DFT results

Calculations on HfFe6Ge6 (space group P6/mmm) with r²SCAN (remark: metallic, and in good metals electrons carry most of the heat) yield a bulk over shear modulus of 1.64, a longitudinal sound speed of 5.47 km/s, a transverse sound speed of 3.17 km/s, a mean sound speed of 3.52 km/s, a Debye temperature of 437 K and a minimum lattice thermal conductivity of 1.1 W/(m K).
With r²SCAN, we obtain for MnSn2 (space group I4/mcm) an electrons per atom (filled shells, Mn 3d) of 5.7, a band centre from the Fermi level (filled shells, Mn 3d) of -2.81 eV, an electrons per atom (filled shells, Sn 5s) of 1.6, a band centre from the Fermi level (filled shells, Sn 5s) of -7.03 eV, an electrons per atom (filled shells, Sn 5p) of 2.6 and a band centre from the Fermi level (filled shells, Sn 5p) of -3.35 eV.
With r2SCAN+rVV10, we obtain for BaCa2Te3 (space group P-3m1) an electrons per atom (filled shells, Ba 5p) of 6.0, a band centre from the valence band top (filled shells, Ba 5p) of -12.84 eV, an electrons per atom (filled shells, Te 5s) of 1.8, a band centre from the valence band top (filled shells, Te 5s) of -9.85 eV, an electrons per atom (filled shells, Te 5p) of 5.4 and a band centre from the valence band top (filled shells, Te 5p) of -1.46 eV.
With r²SCAN, we obtain for LaTa4O12 (space group Im-3m) a plasma frequency of 0.54 eV, a rms Fermi velocity of 0.95 ×10⁵ m/s, a resistivity times mean free path of 183 ×10⁻¹⁶ Ω m² and a spin polarisation of current of -86 %.
With r²SCAN, we obtain for LiBi4Nb3O14 (space group C2/c) an electrons per atom (filled shells, Bi 6s) of 1.8, a band centre from the valence band top (filled shells, Bi 6s) of -7.90 eV, an electrons per atom (filled shells, Bi 6p) of 1.3, a band centre from the valence band top (filled shells, Bi 6p) of -3.63 eV, an electrons per atom (filled shells, Nb 4d) of 2.5 and a band centre from the valence band top (filled shells, Nb 4d) of -3.91 eV.
Calculations on PdSnS4 (space group P2/m) with r2SCAN+rVV10 yield an energy above hull of 43 meV/atom, a cohesive energy of 3.76 eV/atom, a density of 4.75 g/cm³ and a formation energy with spin-orbit coupling of -0.387 eV/atom.
Calculations on Hf3FePt12 (space group P4/mmm) with r²SCAN yield a states at the Fermi level of 0.29 per eV per atom.
Calculations on Al5P3S3 (space group Pmm2) with r²SCAN yield an electron mass (along a) of 0.35 m_e, an electron mass (along c) of 0.43 m_e and an electron mass (along b) of 0.52 m_e.
With r²SCAN, we obtain for LuCuGa2 (space group Cmcm) a unscreened plasma energy of free electrons of 4.55 eV, a least unscreened plasma energy over polarisations of 4.15 eV, a lowest plasmon of 14.72 eV, a sunlight absorbed by an opaque piece of 42 %, a daylight through a 10 nm film of 17 % and a width of hyperbolic range of 0.00 eV.
Calculations on C15 YFe2 (space group Fd-3m) with r²SCAN yield a reflectance (450 nm) of 48 %, a reflectance (550 nm) of 59 %, a reflectance (633 nm) of 60 % and a reflectance (650 nm) of 61 %.
Calculations on Rb5LiO2Se (space group P4/mmm) with r2SCAN with spin–orbit coupling yield a valence spin splitting of 0.00 meV, a valence spin splitting coefficient α of 0.00 eV Å, a conduction spin splitting of 0.00 meV and a conduction spin splitting coefficient α of 0.00 eV Å.
With r²SCAN, we obtain for Sc2ZrNiCu2Ga3 (space group Amm2) a resistivity times mean free path along worst axis of 57.6 ×10⁻¹⁶ Ω m².
Calculations on CaCuRhO4 (space group C2/c) with r2SCAN+U yield a nearest neighbours (Cu–O) of 1.95 Å, a nearest neighbours (Rh–O) of 1.96 Å and a nearest neighbours (Ca–O) of 2.24 Å.
With r2SCAN+rVV10, we obtain for Hf2AsSe6 (space group C2/m) a nearest neighbours (As–Se) of 2.64 Å and a nearest neighbours (Hf–Se) of 2.64 Å.
With r²SCAN, we obtain for MgInCrS4 (space group Imma) a field gradient Vzz (Mg) of 0.25 ×10²¹ V/m², a field gradient's asymmetry (Mg) of 0.16, a quadrupole coupling size (Mg) of 1.19 MHz, a highest NQR line (Mg) of 0.355 MHz, a field gradient Vzz (In) of 3.61 ×10²¹ V/m² and a field gradient's asymmetry (In) of 0.43.
With r2SCAN+rVV10, we obtain for Na3AcSc2Te6 (space group C2/m) a mean Bader basin volume (Na) of 10.2 Å³, a mean Bader basin volume (Sc) of 12.2 Å³, a mean Bader basin volume (Ac) of 26.5 Å³ and a mean Bader basin volume (Te) of 48.7 Å³.
With r²SCAN, we obtain for Ba3In4Ge4 (space group Immm) a states at the Fermi level of 0.28 per eV per atom.
With r2SCAN+rVV10, we obtain for Ba2LaS3 (space group C2/m) a mean Bader basin volume (Ba) of 27.5 Å³, a mean Bader basin volume (La) of 22.9 Å³ and a mean Bader basin volume (S) of 33.2 Å³.
Calculations on Li3PmBi2 (space group P-3m1) with r²SCAN yield a states at the Fermi level per eV per atom of its element (Pm 5d) of 0.10, a states at the Fermi level per eV per atom of its element (Bi 6s) of 0.00 and a states at the Fermi level per eV per atom of its element (Bi 6p) of 0.019.
Calculations on BaAg2HfS4 (space group I222) with r2SCAN+rVV10 shifted to the HSE06 gap yield a refractive index at 589 nm (along a) of 2.65, a refractive index at 589 nm (along b) of 2.75 and a refractive index at 589 nm (along c) of 2.72.
Calculations on π-Cr3Ni2N with r²SCAN yield a quadrupole coupling size (Ni) of 7.25 MHz, a highest NQR line (Ni) of 3.68 MHz, a field gradient Vzz (N) of -0.89 ×10²¹ V/m², a field gradient's asymmetry (N) of 0.04, a quadrupole coupling size (N) of 0.439 MHz and a highest NQR line (N) of 0.334 MHz.
With r²SCAN, we obtain for YHf5 (space group P-62m) a plasma frequency of 3.21 eV, a rms Fermi velocity of 3.70 ×10⁵ m/s, a resistivity times mean free path of 19.4 ×10⁻¹⁶ Ω m², a lowest plasma frequency of 2.76 eV, a highest plasma frequency of 3.42 eV and a resistivity times mean free path along best axis of 18.2 ×10⁻¹⁶ Ω m².
Calculations on YCuSnTe2Se (space group Cmcm) with r2SCAN+rVV10 yield a mean Bader basin volume (Y) of 15.5 Å³, a mean Bader basin volume (Cu) of 15.4 Å³, a mean Bader basin volume (Sn) of 24.4 Å³, a mean Bader basin volume (Te) of 36.3 Å³ and a mean Bader basin volume (Se) of 28.7 Å³.
With r²SCAN, we obtain for Y2Co2B2C (space group C2/m) a field gradient Vzz (Y) of 4.61 ×10²¹ V/m², a field gradient's asymmetry (Y) of 0.35, a field gradient Vzz (Co) of -1.83 ×10²¹ V/m², a field gradient's asymmetry (Co) of 0.17, a quadrupole coupling size (Co) of 18.6 MHz and a highest NQR line (Co) of 3.98 MHz.
Calculations on VFe3 (space group Fm-3m) with r²SCAN yield a bulk modulus of 154 GPa.
Calculations on K2MnBr2F2 (space group I4/mmm) with HSE06 yield a sizes of the largest moments within atomic spheres (Mn) of 4.32 μB.
With r²SCAN, we obtain for Cu2MgV2O8 (space group P21/c) an elastic constant (C44) of 41.5 GPa, an elastic constant (C55) of 43.0 GPa, an elastic constant (C66) of 64.2 GPa, an elastic constant (C15) of -7.0 GPa, an elastic constant (C25) of -5.8 GPa and an elastic constant (C35) of -2.4 GPa.
With r²SCAN, we obtain for Hf4Fe2In3Sn2 (space group P2/m) a states at Fermi level with spin-orbit coupling of 0.33 per eV per atom.
Calculations on β-Sr2VO4 with HSE06 yield a theoretical band gap of 2.7 eV. Experimentally, Sr2VO4 (I4/mmm) has a band gap of 0.2 eV (film, optical conductivity).
Calculations on BaMg2Ti2O7 (space group Imm2) with r²SCAN yield a density of 4.75 g/cm³.
With r²SCAN, we obtain for NiAs-type MnTe a volume of 24 Å³/atom. Experiment gives MnTe (P63/mmc) a volume of 25.70 Å³/atom (300 K, diffraction).
With r²SCAN, we obtain for Cd2OSe (space group Cmc21) a states at the Fermi level per eV per atom of its element (Cd 4d) of 0.001, a states at the Fermi level per eV per atom of its element (O 2p) of 0.001 and a states at the Fermi level per eV per atom of its element (Se 4p) of 0.026.